Computed values

D022 TaAl3 by LDA → cell volume per atom 15 A^3/atom; vs experimental value: volume 15.75 Å³/atom (293 K, diffraction)
WMoSeTe3 (P3m1), (0001)-plane biaxial strain: -2.4% by rev-vdW-DF2 → cell volume per atom 23 A^3/atom
copper tin oxide CuSn3O4 (P4mm) by r2SCAN+D3(BJ) → cell volume per atom 16 A^3/atom
H2CdO2 (P3m1) by LDA → cell volume per atom 10 A^3/atom; vs experimental value: H2CdO2 (Cm): volume 9.85 Å³/atom (diffraction)
tantalum niobium vanadium oxide TaNb2VO10 (Pm), under an applied pressure of 1.5 GPa by PET-OMAD-S (machine-learned potential) → cell volume per atom 13 A^3/atom
WTiS2Se2 (P3m1), under an applied pressure of 1.5 GPa by GFN1-xTB (tight binding) → cell volume per atom 17 A^3/atom
BiOCl (Pnma) by PBE+D3(BJ) → cell volume per atom 19 A^3/atom; vs experimental value: BiOCl (P4/nmm): volume 18.49 Å³/atom (293 K, diffraction)
Pb3Ge2Si (P3m1) by PET-OMat-S (machine-learned potential) → cell volume per atom 33 A^3/atom
Cd3ZnSe2Te2 (P3m1) by SevenNet-l3i5+D3(BJ) (machine-learned potential) → cell volume per atom 30 A^3/atom
lead zirconium hafnium oxide Pb2ZrHfO6 (P4/mmm), under an applied pressure of 9 GPa by LDA → cell volume per atom 13 A^3/atom
Pd-In compound PdIn2 (Immm) by LDA → cell volume per atom 19 A^3/atom
barium zirconium lead selenide BaZrPb2Se7 (Imma) by SevenNet-l3i5 (machine-learned potential) → cell volume per atom 32 A^3/atom
CuPt-ordered In0.5Ga0.5Sb (R3m) by MACE-MPA-0 (machine-learned potential) → cell volume per atom 33 A^3/atom
TaNb2Ru9 (P-3m1), -1.6% biaxial strain in the (10-10) plane by PET-OMat-S (machine-learned potential) → cell volume per atom 15 A^3/atom
AlB2-type TaB2 by r²SCAN → cell volume per atom 9 A^3/atom; vs experimental value: volume 8.81 Å³/atom (diffraction)
orthorhombic PdSn, (100)-plane biaxial strain: -2% by PBEsol → cell volume per atom 19 A^3/atom; vs experimental value: unstrained PdSn (Pnma): volume 18.74 Å³/atom (diffraction)